DFT results

Crystal & Space group & Case & Functional & Result & experiment \\
\hline
Mg2GeSiO6 & Cc, no. 9 & +2.4% uniaxial strain along [001] & PBE0@PBE & theoretical min. direct gap 6.183 eV & - \\
Cd2GeSiN4 & I-42m, no. 121 & - & MS-B86bl & theoretical min. direct gap 0.799 eV & - \\
monoclinic AlNbO4 & C2/m & +1.5% uniaxial strain along [010] & DD-PBE0 & theoretical min. direct gap 6.259 eV & - \\
SnGeSi4N8 & Pm & - & HSE06@PBE & theoretical min. direct gap 4.362 eV & - \\
AgCd2GaSe4 & Cm & +2% biaxial strain in the (010) plane & DFT-HSE06 & theoretical min. direct gap 0.570 eV & unstrained AgCd2GaSe4 (Pmn21): band gap = 1.7 eV (293 K, optical absorption edge) \\
Sr3In2O6 & I4/mmm, no. 139 & +1.5% biaxial strain in the (001) plane, other dimensions held & LAK & theoretical min. direct gap 2.179 eV & - \\
K4OBr2 & I4/mmm, no. 139 & - & GLLB-SC & theoretical min. direct gap 4.377 eV & - \\
rock-salt YN & Fm-3m, no. 225 & -1% biaxial strain in the (111) plane & BEEF-vdW & theoretical min. direct gap 0.636 eV & unstrained YN (Fm-3m): smallest direct gap = 1.45 eV (powder, optical absorption edge) \\
FeSbO4 & I41md & +2.4% biaxial strain in the (001) plane & HSE03 & theoretical min. direct gap 2.672 eV & - \\
YLuC3N6 & R3 & on the lattice of LuScC3N6 & DFT-HSE06 & theoretical min. direct gap 5.223 eV; median ħω of optical transitions 8.754 eV & - \\
Ga2Al2PAs3 & P3m1 & -1% uniaxial strain along [0001] & LC-ωPBE & theoretical min. direct gap 6.520 eV; strain energy Es 1.343 meV/atom; σ_uniaxial (tensile > 0) -1.836 GPa & - \\
CdB2O3F2 & P31m, no. 157 & - & r²SCAN+rVV10 & theoretical min. direct gap 3.712 eV & - \\